DFT results

Compound; Symmetry; System; measured; Theory; Remark; Highest Γ-point phonon frequency [cm-1]
cubic Mg2Sn; -; +4.5% shear, axes [001] and [110]; unstrained Mg2Sn (antifluorite, Fm-3m): highest zone-centre phonon = 221 cm⁻¹ (ceramic, 300 K, Raman spectroscopy); optB88-vdW; "doubtful: differences from other cells or methods may come from unequal k-meshes, smearings or other settings; without LO-TO splitting"; 233
AlN; P63/mmc; -; AlN (F-43m): highest zone-centre phonon = 646 cm⁻¹ (film, infrared spectroscopic ellipsometry); PBEsol+D3; without LO-TO splitting; 796
rocksalt TiN; -; +0.75% uniaxial strain parallel to [111]; -; PET-MAD-S 1.6 (machine-learned potential); without LO-TO splitting; 529
rhombohedral InAlNSb; R3m; -; -; PBEsol; without LO-TO splitting; 668
rhombohedral Sr2Hg4CdIn; R-3m; -; -; PET-MAD-S 1.6 (machine-learned potential); without LO-TO splitting; 125
trigonal HfSSe; P3m1; (0001) in-plane biaxial strain of -1.2%; -; MACE-MPA-0+D3(BJ) (machine-learned potential); without LO-TO splitting; 316
monoclinic SnPtS4; P2/m; -; -; PET-MAD-S 1.6+D3(BJ) (machine-learned potential); without LO-TO splitting; 338
PdS; P63/mmc; -; PdS (tetragonal PdS, P42/m): highest zone-centre phonon = 400.1 cm⁻¹ (ceramic, 10 K, Raman scattering); r2SCAN; without LO-TO splitting; 213
rhombohedral ZnSiSb2; R3m; -; -; PBE; without LO-TO splitting; 342
A15 Mo3Si; Pm-3n; -; -; r2SCAN; without LO-TO splitting; 339
TaRhCo2; P4/mmm; -; -; revPBE; without LO-TO splitting; 242
tetragonal ordered TlCl0.5I0.5; P4/mmm; -; -; r2SCAN; without LO-TO splitting; 70
SnGe3; P-3m1; -0.8% biaxial strain in the (0001) plane; -; PBEsol; without LO-TO splitting; 273
tetragonal Cu3F2Br4; I4/mmm; -; -; PET-MAD-S 1.6 (machine-learned potential); without LO-TO splitting; 568
tetragonal ordered SnS0.5Se0.5; P4/mmm; -; -; PBE; without LO-TO splitting; 92
alpha-LiGaO2; -; -; -; PBEsol; without LO-TO splitting; 565